DFT results

β-Mn-type Al2Mo3C by PET-MAD-S 1.6 (machine-learned potential) → volume 13.3 Å³ per atom
TiZrHf4S2Se10 (P1), (001)-plane biaxial strain: +3%, cell clamped out of plane by r2SCAN+D3(BJ) → mean distance to the nearest neighbour 2.599 Å, shortest distance from Zr to its first shell of neighbours 2.672 Å, longest distance from Zr to its first shell of neighbours 2.709 Å
Co4Pd (I4/m) by BEEF-vdW → density of states within about 0.2 eV of the Fermi level 1.014 states/eV per atom, spin polarisation near the Fermi level -73.78 %, largest spin moment on one atom 1.713 μB
Ga2K2As3 (P21/c), +2.25% strain along the [100] axis, no transverse cell relaxation by DFT-LDA → mean electron effective mass 0.12 electron masses
NbCrMo2C2N2 (P-3m1), -1.5% uniaxial strain along [11-20] by r²SCAN → calculated band gap 0.00 eV
fcc aluminum by r²SCAN → volume 15.9 Å³ per atom [experiment: volume 16.60 Å³/atom (diffraction)]
InCr2MoB4 (Pmmm) by r²SCAN → density 7.443 g/cm³, mean distance to the nearest neighbour 2.019 Å, lattice constant a 2.982 Å, lattice constant b 3.024 Å, lattice constant c 8.859 Å, mean distance from the Mo site to its 12 nearest neighbours 2.356 Å
TaZr2S5Te (Cm), under biaxial strain of -1% in the (001) plane by HSE06+D3(BJ) → calculated band gap 0.00 eV